Compound, Space group, Case, Theory, Remark, Result, experiment
GdHIF, No. 166, -, r²SCAN, -, mass per unit volume 6.41 g/cm³; decomposition energy (negative if stable) 43 meV/atom; cohesive energy 4.35 eV atom⁻¹, -
BiSb3Te6, No. 160, -, HSE, -, calculated lowest direct bandgap 0.54 eV, "BiSb3Te6 (alloy, R-3m): band gap 0.17 eV (FTIR absorption edge)"
SnSb2Te4, No. 166, -, HSE06+D3, -, formation energy per atom -0.2 eV atom⁻¹, "formation enthalpy -143.6 kJ/mol (298 K, EMF measurements)"
magnesium zinc sulfide (Mg3ZnS4), No. 215, -, r2SCAN+rVV10, -, average volume per atom 22 Å³/atom, -
intermetallic ThFe2Al10, No. 63, -, G0W0 from r2SCAN, -, "hot-electron lifetime at 2 eV (G0W0) 9.9 fs; λ_IMFP of electrons at an energy of 2 eV (G0W0) 2.6 nm; λ_IMFP of electrons at an energy of 5 eV (G0W0) 0.6 nm; G0W0 quasiparticle lifetime of holes 2 eV below the Fermi level 5.8 fs; hole λ_inel (2 eV, G₀W₀) 1.01 nm", -
praseodymium ruthenium oxide (PrRuO3), No. 62, -, r²SCAN, 4f moments left out, largest site-resolved magnetic moment 0.57 Bohr magnetons; μ_0M 0.00 T; energy of the lowest non-ferromagnetic order relative to the ferromagnetic state -4 meV per magnetic atom, -
zinc indium tin oxide (ZnIn2SnO6), No. 73, -, r2SCANh, -, formation energy per atom -1.8 eV atom⁻¹, -
MgSb2O6, P-31m, -, r²SCAN, -, formation energy per atom -1.9 eV atom⁻¹, "MgSb2O6 (bystromite (tetragonal), P42/mnm): formation enthalpy -1743 kJ/mol (powder, 298.15 K, high-temperature oxide melt solution calorimetry)"
palladium indium germanide (Pd4InGe), No. 62, (011) surface, r²SCAN, -, WF 4.5 eV, -
hollandite KIr4O8, No. 87, -, r²SCAN, -, bulk modulus B 150 GPa, -
calcium yttrium oxide (Ca2YO3), No. 71, -, r²SCAN, -, magnetic moment 0.0 μ_B/atom, -
iron germanide (Fe13Ge2), No. 12, (31-3) surface, r²SCAN, -, WF 4.7 eV, -
zinc beryllium sulfide (ZnBe2S3), No. 43, -, Boltzmann equation in r2SCAN+rVV10, -, "relative coherence contribution to the lattice thermal conductivity at 300 K (BTE, r2SCAN) 1.00 %; mean relative phonon linewidth at 300 K (BTE, r2SCAN) 0.60 %; r2SCAN BTE lattice thermal conductivity at 300 K, averaged over x, y and z 20.54 W/(m·K)", -
rubidium silver hafnium selenide (RbAgHfSe3), No. 63, -, r2SCAN+rVV10, -, formation energy per atom -1.2 eV atom⁻¹, -
SrGa2Sb2, P2/m, (001) surface, r²SCAN, -, E_surf 0.4 J m-2, -
indium iodide (InI2), No. 52, -, HSEsol, -, total (electronic + ionic) dielectric constant 14, -